Calculated properties

monoclinic Mn₃In₂Cl₈ (space group C2/m) | r2SCAN+U+rVV10 | largest sphere-integrated spin magnetisation 4.48 μ_B
triclinic Fe(CO₃)(O₂) (space group P1) | r2SCAN+U+rVV10 | largest sphere-integrated spin magnetisation 3.87 μ_B
NiSb2O6 (space group P42/mnm) | r2SCAN+U | largest sphere-integrated spin magnetisation 1.71 μ_B | stabilization energy of the best altermagnetic state over the best competing magnetic state -6.9 meV per magnetic atom; vs expt.: ordered moment 1.6 μB (for Ni, 1.5 K, neutron powder diffraction)
cubic Cs₂InCrF₆ (space group Fm3̄m) | r2SCAN+U | largest sphere-integrated spin magnetisation 2.43 μ_B
monoclinic RbLiOs₂O₈ (space group C2/m) | r2SCAN meta-GGA | largest sphere-integrated spin magnetisation 0.29 μ_B
Tl-1212 TlSr₂YCu₂O₇ | r2SCAN+U | largest sphere-integrated spin magnetisation 0.59 μ_B
rhombohedral Bi₂FeAlO₆ (space group R3) | r2SCAN+U | largest sphere-integrated spin magnetisation 3.95 μ_B
orthorhombic Sr₂Cu₂FeAlO₇ (space group Ima2) | r2SCAN+U | largest sphere-integrated spin magnetisation 3.70 μ_B | mean spin splitting ⟨ΔEs⟩ of the filled bands (topmost 1 eV) 0.023 eV | average spin splitting in the lowest 1 eV of unoccupied states 0.011 eV | stabilization energy of the best altermagnetic state over the best competing magnetic state 2.1 meV per magnetic atom
tetragonal Sr₂MnPd₄As₃ (space group P4̄m2) | r2SCAN meta-GGA | largest sphere-integrated spin magnetisation 4.14 μ_B
monoclinic Li₆Gd(BO₃)₃ (LGBO) (space group P2₁/c) | r2SCAN meta-GGA | largest sphere-integrated spin magnetisation 6.87 μ_B | stabilization energy of the best altermagnetic state over the best competing magnetic state 0.0 meV per magnetic atom
monoclinic Ba₂CrNbS₆ (space group C2/m) | r2SCAN meta-GGA | largest sphere-integrated spin magnetisation 2.61 μ_B
orthorhombic Sc₄TiAl (space group Cmmm) | r2SCAN meta-GGA | largest sphere-integrated spin magnetisation 1.28 μ_B
Co2SiO4 (space group Imma) | r2SCAN+U | largest sphere-integrated spin magnetisation 2.62 μ_B | stabilization energy of the best altermagnetic state over the best competing magnetic state -7.0 meV per magnetic atom; vs expt.: Co2SiO4 (olivine, Pnma): ordered moment 3.3 μB (for Co, neutron diffraction)
orthorhombic Li₃MnO₂F₂ (space group Cmmm) | r2SCAN+U | largest sphere-integrated spin magnetisation 3.30 μ_B
Ca2FePt3Si4 (space group P-4m2) | r2SCAN meta-GGA | largest sphere-integrated spin magnetisation 2.54 μ_B
V2Mn4Al3C3 (space group C2/c) | r2SCAN meta-GGA | largest sphere-integrated spin magnetisation 2.45 μ_B | mean spin splitting ⟨ΔEs⟩ of the filled bands (topmost 1 eV) 0.049 eV | average spin splitting in the lowest 1 eV of unoccupied states 0.050 eV | stabilization energy of the best altermagnetic state over the best competing magnetic state 2.9 meV per magnetic atom
tetragonal VMnPd₆ (space group P4/mmm) | r2SCAN meta-GGA | largest sphere-integrated spin magnetisation 4.26 μ_B
monoclinic K₃AcPu₂Te₆ (space group C2/m) | r2SCAN+rVV10 | largest sphere-integrated spin magnetisation 4.98 μ_B
hexagonal V₄AsPN₂ (space group P6̄m2) | r2SCAN meta-GGA | largest sphere-integrated spin magnetisation 1.07 μ_B | stabilization energy of the best altermagnetic state over the best competing magnetic state -24 meV per magnetic atom
hexagonal ScFeGe (space group P6̄2m) | r2SCAN meta-GGA | largest sphere-integrated spin magnetisation 2.79 μ_B; vs expt.: ordered moment 0.53 μB (for Fe, at 4 K, by neutron diffraction, on a single crystal)
LaBiZnFeO6 (space group Pc) | r2SCAN+U | largest sphere-integrated spin magnetisation 3.77 μ_B | stabilization energy of the best altermagnetic state over the best competing magnetic state -75 meV per magnetic atom
tetragonal USbAs (space group P4/nmm) | r2SCAN meta-GGA | largest sphere-integrated spin magnetisation 2.11 μ_B
triclinic CuSb₆O₈(SO₄)₂ (space group P1̄) | r2SCAN+rVV10 | largest sphere-integrated spin magnetisation 0.66 μ_B
triclinic RuP₂O₇ (space group P1̄) | r2SCAN meta-GGA | largest sphere-integrated spin magnetisation 1.13 μ_B
trigonal CoSO₄ (cobalt sulphate) (space group P3₁21) | r2SCAN+U | largest sphere-integrated spin magnetisation 2.55 μ_B; vs expt.: CoSO4 (β, Pnma): ordered moment 3.8 μB (for Co, 4.2 K)
monoclinic Fe₃(PO₄)₂(OH)₂ (space group P2₁/c) | r2SCAN+U | largest sphere-integrated spin magnetisation 3.98 μ_B | mean spin splitting ⟨ΔEs⟩ of the filled bands (topmost 1 eV) 0.005 eV | average spin splitting in the lowest 1 eV of unoccupied states 0.018 eV | stabilization energy of the best altermagnetic state over the best competing magnetic state 3.1 meV per magnetic atom
monoclinic SnVF₄ (space group C2/c) | r2SCAN+U | largest sphere-integrated spin magnetisation 2.25 μ_B
Co2SbAs (space group Pmmn) | r2SCAN meta-GGA | largest sphere-integrated spin magnetisation 0.61 μ_B
monoclinic Cu(HSeO₃)₂ (copper hydrogen selenite) (space group P2₁/c) | r2SCAN+U | largest sphere-integrated spin magnetisation 0.72 μ_B | stabilization energy of the best altermagnetic state over the best competing magnetic state -0.2 meV per magnetic atom
trigonal Ba₂LaFe₃O₉ (space group P3̄m1) | r2SCAN+U | largest sphere-integrated spin magnetisation 3.77 μ_B
monoclinic InCrF₄ (space group C2/c) | r2SCAN+U | largest sphere-integrated spin magnetisation 2.39 μ_B | mean spin splitting ⟨ΔEs⟩ of the filled bands (topmost 1 eV) 0.045 eV | average spin splitting in the lowest 1 eV of unoccupied states 0.039 eV | stabilization energy of the best altermagnetic state over the best competing magnetic state -0.1 meV per magnetic atom
monoclinic La₂CoCu₂ (space group C2/m) | r2SCAN meta-GGA | largest sphere-integrated spin magnetisation 1.43 μ_B